Computed values

crystal & space group & system & theory & remark & result & measured \\
\hline
BiSbSe$_2$Te & P3m1, No. 156 & with the lattice vectors of InSbSe$_2$Te & HSE12 & - & calculated smallest direct gap 0.767 eV & unstrained BiSbSe2Te (tetradymite solid solution, R-3m): band gap 0.3 eV (77 K, scanning tunneling spectroscopy) \\
β-indium monoselenide & - & - & GW (G0W0@r2SCAN) & - & calculated smallest direct gap 1.499 eV & band gap 1.34 eV (as the energy of the lowest free exciton, at 17 K, by optical absorption, on a single crystal) \\
Ga3Al2AsNP3 & C2221 & +1.5% biaxial strain in the (001) plane, other dimensions held & HSE & - & calculated smallest direct gap 1.854 eV & - \\
SnTeS4 & P2/m & +4.5% shear strain between [100] and [010] & DFT-LDA & - & calculated smallest direct gap 1.138 eV & - \\
LaAlSe$_2$ (lanthanum aluminum selenide) & Cm, No. 8 & at 1.5 GPa & GW (G0W0@r2SCAN) & doubtful & calculated smallest direct gap 1.722 eV & - \\
BeHgZn2Se4 & #160 & +3% uniaxial strain along [0001], other dimensions held & HSE & - & calculated smallest direct gap 1.106 eV & - \\
delafossite silver aluminate & R$\bar{3}$m, No. 166 & - & DSH & - & calculated smallest direct gap 5.022 eV; median ħω of optical transitions 7.332 eV & - \\
NaGaSbH & P6$_3$mc, No. 186 & - & HSE & - & calculated smallest direct gap 1.775 eV; median ħω of optical transitions 4.162 eV & - \\